{"compound": "UCr2Ag2Se6", "space_group": "C2/m, No. 12", "method": "r2SCAN meta-GGA", "mean atomic volume [Å3/atom]": 22.7}
{"compound": "SbBO3", "space_group": "P21/c, No. 14", "method": "r²SCAN+rVV10", "shear modulus [GPa]": 23.8, "Young modulus [GPa]": 58.9, "Poisson's coefficient ν": 0.24, "density ρ [g/cm³]": 4.60, "bulk modulus (K) [GPa]": 35.2, "A^U": 4.8}
{"compound": "SnTi5", "space_group": "Cmmm, No. 65", "method": "r2SCAN meta-GGA", "elastic stiffness C11 [GPa]": 152, "elastic stiffness C12 [GPa]": 76.8, "elastic stiffness C13 [GPa]": 108, "elastic stiffness C22 [GPa]": 187, "elastic stiffness C23 [GPa]": 73.3, "elastic stiffness C33 [GPa]": 149}
{"compound": "InRuY2C", "space_group": "P4/mmm, No. 123", "method": "r2SCAN meta-GGA", "ρλ product along the least favorable axis [×10⁻¹⁶ Ω m²]": 17.1}
{"compound": "MnC6O2N6H8", "space_group": "C2/m, No. 12", "method": "r²SCAN+rVV10", "electron effective mass m* [m_e]": 23.00}
{"compound": "InPt3Mg2Y3", "space_group": "Amm2, No. 38", "method": "r2SCAN meta-GGA", "per-atom electron population of the occupied Y(4d) states": 2.1, "centroid of the occupied Y 4d PDOS (EF = 0) [eV]": -2.49, "per-atom electron population of the occupied Pt(5d) states": 9.1, "centroid of the occupied Pt 5d PDOS (EF = 0) [eV]": -3.48, "per-atom electron population of the occupied In(5s) states": 1.3, "centroid of the occupied In 5s PDOS (EF = 0) [eV]": -6.05}
{"compound": "Ni4CaBaSi2", "space_group": "P-6m2, No. 187", "method": "r2SCAN meta-GGA", "R(450 nm) [%]": 48, "R(550 nm) [%]": 43, "R(633 nm) [%]": 51, "R(650 nm) [%]": 53}
{"compound": "C12H8O4Pb", "space_group": "C2/c, No. 15", "method": "r²SCAN+rVV10", "compression modulus [GPa]": 22}
{"compound": "Gd2Cu2O2TeS", "space_group": "P4mm", "method": "r2SCAN meta-GGA", "per-atom electron population of the occupied S(3p) states": 4.9, "centroid of the occupied S 3p PDOS (E_VBM = 0) [eV]": -4.47}
{"compound": "Mn4La3SrO12", "space_group": "Im-3m, No. 229", "method": "r²SCAN+U", "shortest Mn–O distance [Å]": 1.94, "shortest La–O distance [Å]": 2.71, "shortest Sr–O distance [Å]": 2.79}
{"compound": "Ni2AgZn9", "space_group": "P4/mmm", "method": "r2SCAN meta-GGA", "free-carrier plasma frequency [eV]": 7.55, "square root of the mean-square Fermi velocity [×10⁵ m/s]": 10.1, "ρ·λ [×10⁻¹⁶ Ω m²]": 9.02, "minimum plasma energy ħω_p [eV]": 7.19, "ħω_p (max) [eV]": 7.72, "ρ × λ (best axis) [×10⁻¹⁶ Ω m²]": 8.72}
{"compound": "MgZrPt2Bi2", "space_group": "I-42d", "method": "r2SCAN meta-GGA", "ΔEf [eV per atom]": -0.76}
{"compound": "Bi2S3", "space_group": "C2/m", "method": "r²SCAN+rVV10", "shear modulus [GPa]": 20.4, "Young modulus [GPa]": 54.1, "Poisson's coefficient ν": 0.33, "density ρ [g/cm³]": 6.55, "bulk modulus (K) [GPa]": 52.4, "A^U": 0.77, "expt.": "Bi2S3 (Pnma): Young's modulus 41.5 GPa, bulk modulus 36.6 GPa (pressure-volume equation of state); Bi2S3 (orthorhombic, Pnma): density 6.78 g/cm³ (298 K)"}
{"compound": "KYCu2O4", "space_group": "P4/mmm", "method": "r2SCAN meta-GGA", "ΔEf [eV per atom]": -1.89}
{"compound": "ZrI2", "space_group": "Pmn21", "method": "r²SCAN+rVV10", "dE_g/dP [meV/GPa]": -30.7, "calculated band gap volume deformation potential [eV]": 0.71, "calculated direct band gap deformation potential ∂Eg,dir/∂ln V [eV]": 1.01, "bulk modulus (K) [GPa]": 23.2}
{"compound": "HfKRbS3", "space_group": "C2/c, No. 15", "method": "r²SCAN+rVV10 shifted to the HSE06 gap", "refractive index n (λ → ∞)": 2.06, "high-frequency dielectric constant ε∞": 4.23, "refractive index at a wavelength of 589 nm": 2.16, "optical birefringence (λ → ∞)": 0.153, "birefringence value (Δn) at λ = 589 nm": 0.207, "Vd": 13}